DFT results

Formula  Space group  Theory  Remark  Result  expt.
TlVI3  P6_3/mmc, #194  DFT (PBE)  -  largest local moment 2.48 μ_B; magnetisation μ0M 0.00 T; energy of the lowest non-ferromagnetic order relative to the ferromagnetic state -106 meV per magnetic atom  -
Li3Mn2Sn2  Cmmm, #65  DFT (r2SCAN)  -  largest local moment 4.35 μ_B; magnetisation μ0M 0.00 T; absolute DOS spin polarization at EF 0.0 %; energy of the lowest non-ferromagnetic order relative to the ferromagnetic state -67 meV per magnetic atom  -
NbFe3B2  P6/mmm, #191  DFT (PBE)  -  largest local moment 0.35 μ_B; magnetisation μ0M 0.18 T; absolute DOS spin polarization at EF 48 %; energy of the lowest non-ferromagnetic order relative to the ferromagnetic state 9 meV per magnetic atom  -
UGa2Al  P4/mmm, #123  DFT (r2SCAN)  -  largest local moment 2.25 μ_B; magnetisation μ0M 0.00 T; absolute DOS spin polarization at EF 0.0 %; energy of the lowest non-ferromagnetic order relative to the ferromagnetic state -135 meV per magnetic atom  -
MgV3O6  P1, #1  r2SCAN+U  -  largest local moment 1.48 μ_B; magnetisation μ0M 0.58 T  -
manganese tellurite  Pnma, #62  r2SCAN+U  -  largest local moment 4.26 μ_B; magnetisation μ0M 0.00 T  -
Mn3(BF4)2F4  C2  r2SCAN+U  -  largest local moment 4.18 μ_B; magnetisation μ0M 0.00 T; energy of the lowest non-ferromagnetic order relative to the ferromagnetic state -15 meV per magnetic atom  -
MnThF6  Fm-3m, #225  r2SCAN+U  the magnetic order is undecided  largest local moment 4.28 μ_B; magnetisation μ0M 0.35 T; energy of the lowest non-ferromagnetic order relative to the ferromagnetic state 0.0 meV per magnetic atom  -
Ni6SnS2  I4mm, #107  DFT (r2SCAN)  the magnetic order is undecided  largest local moment 0.16 μ_B; magnetisation μ0M 0.02 T; absolute DOS spin polarization at EF 22 %; energy of the lowest non-ferromagnetic order relative to the ferromagnetic state 0.0 meV per magnetic atom  -
NbVOCl5  Cc, #9  DFT (PBE)  -  largest local moment 1.68 μ_B; magnetisation μ0M 0.17 T; energy of the lowest non-ferromagnetic order relative to the ferromagnetic state 14 meV per magnetic atom  -
spinel MgV2O4  -  r2SCAN+rVV10  -  largest local moment 1.44 μ_B; magnetisation μ0M 0.00 T  ordered moment = 0.47 μB (for V, the component along c, at a low temperature, by neutron diffraction, on a single crystal)
YCrSiO5  C2/c, #15  r2SCAN+U  -  largest local moment 2.31 μ_B; magnetisation μ0M 0.00 T; energy of the lowest non-ferromagnetic order relative to the ferromagnetic state -11.9 meV per magnetic atom  -
NaCuF3  P-1  DFT (r2SCAN)  -  largest local moment 0.76 μ_B  -
UNi2Ge2  I4/mmm, #139  DFT (r2SCAN)  -  largest local moment 2.36 μ_B; magnetisation μ0M 0.00 T; absolute DOS spin polarization at EF 0.0 %; energy of the lowest non-ferromagnetic order relative to the ferromagnetic state -250 meV per magnetic atom  -
Ba2CuUO6  I4/m  DFT (r2SCAN)  -  largest local moment 0.64 μ_B; magnetisation μ0M 0.00 T; energy of the lowest non-ferromagnetic order relative to the ferromagnetic state -2 meV per magnetic atom  -
rubidium cobalt trichloride  Pm-3m, #221  hybrid DFT (HSE06)  -  largest local moment 2.71 μ_B; magnetisation μ0M 0.00 T; energy of the lowest non-ferromagnetic order relative to the ferromagnetic state -27 meV per magnetic atom  RbCoCl3 (P63/mmc): ordered moment = 3.19 μB (for Co, 1.5 K, neutron powder diffraction)
MgFeO2(OH)2  P1  r2SCAN+rVV10  -  largest local moment 2.91 μ_B; magnetisation μ0M 0.00 T; energy of the lowest non-ferromagnetic order relative to the ferromagnetic state -86.1 meV per magnetic atom  -
CoMnO2  Pmc21  r2SCAN+U  -  largest local moment 4.01 μ_B; magnetisation μ0M 0.46 T; energy of the lowest non-ferromagnetic order relative to the ferromagnetic state -111.3 meV per magnetic atom  -
YFe4B4  P4_2/nmc, #137  DFT (r2SCAN)  the magnetic order is undecided  largest local moment 1.77 μ_B; magnetisation μ0M 0.04 T; absolute DOS spin polarization at EF 12 %; energy of the lowest non-ferromagnetic order relative to the ferromagnetic state -46 meV per magnetic atom  -
NaVO2  I4_1/a, #88  DFT (r2SCAN)  -  largest local moment 1.47 μ_B; magnetisation μ0M 0.00 T; energy of the lowest non-ferromagnetic order relative to the ferromagnetic state -18 meV per magnetic atom  NaVO2 (C2/m): ordered moment = 0.98 μB (powder, for V)
Li2BaEuF6  Fm-3m  DFT (r2SCAN)  -  largest local moment 6.88 μ_B; magnetisation μ0M 0.68 T; energy of the lowest non-ferromagnetic order relative to the ferromagnetic state 1 meV per magnetic atom  -
BaAg2MnV2O8  P-3, #147  r2SCAN+U  the magnetic order is undecided  largest local moment 4.18 μ_B; magnetisation μ0M 0.30 T; energy of the lowest non-ferromagnetic order relative to the ferromagnetic state 0.0 meV per magnetic atom  -
InVF3  C2/m  r2SCAN+U  -  largest local moment 2.24 μ_B; magnetisation μ0M 0.00 T; energy of the lowest non-ferromagnetic order relative to the ferromagnetic state -32 meV per magnetic atom  -
Cs5CrS4  P4_2/nmc, #137  DFT (PBE)  -  largest local moment 2.43 μ_B; magnetisation μ0M 0.00 T; energy of the lowest non-ferromagnetic order relative to the ferromagnetic state -1 meV per magnetic atom  -
Co2NiAl2  I4/mmm  DFT (r2SCAN)  -  largest local moment 1.68 μ_B; magnetisation μ0M 0.63 T; absolute DOS spin polarization at EF 56 %; energy of the lowest non-ferromagnetic order relative to the ferromagnetic state 22 meV per magnetic atom  -
TlFeO3  Pnma, #62  DFT (r2SCAN)  -  largest local moment 3.83 μ_B; magnetisation μ0M 0.00 T; energy of the lowest non-ferromagnetic order relative to the ferromagnetic state -249 meV per magnetic atom  -
Cs4Mg2MoP4  P-42m, #111  DFT (r2SCAN)  -  largest local moment 1.05 μ_B; magnetisation μ0M 0.00 T; energy of the lowest non-ferromagnetic order relative to the ferromagnetic state -24.6 meV per magnetic atom  -
MgTi2O4  I41/a  r2SCAN+U+rVV10  -  largest local moment 0.66 μ_B; magnetisation μ0M 0.00 T; energy of the lowest non-ferromagnetic order relative to the ferromagnetic state -11 meV per magnetic atom  -
nickel oxyhydroxide  Cm, #8  r2SCAN+U  -  largest local moment 1.01 μ_B; magnetisation μ0M 0.35 T; energy of the lowest non-ferromagnetic order relative to the ferromagnetic state 3 meV per magnetic atom  -
VReBr2Cl4  Cm, #8  r2SCAN+U  -  largest local moment 1.95 μ_B; magnetisation μ0M 0.21 T  -
Au2ReCl6  P2_1/c, #14  r2SCAN+rVV10  -  largest local moment 1.54 μ_B; magnetisation μ0M 0.00 T; absolute DOS spin polarization at EF 0.0 %; energy of the lowest non-ferromagnetic order relative to the ferromagnetic state -35 meV per magnetic atom  -
chromium(III) fluoride  P6/mmm, #191  r2SCAN+U  -  largest local moment 2.40 μ_B; magnetisation μ0M 0.00 T; energy of the lowest non-ferromagnetic order relative to the ferromagnetic state -31 meV per magnetic atom  CrF3 (R-3c): ordered moment = 3 μB (for Cr, 4.2 K)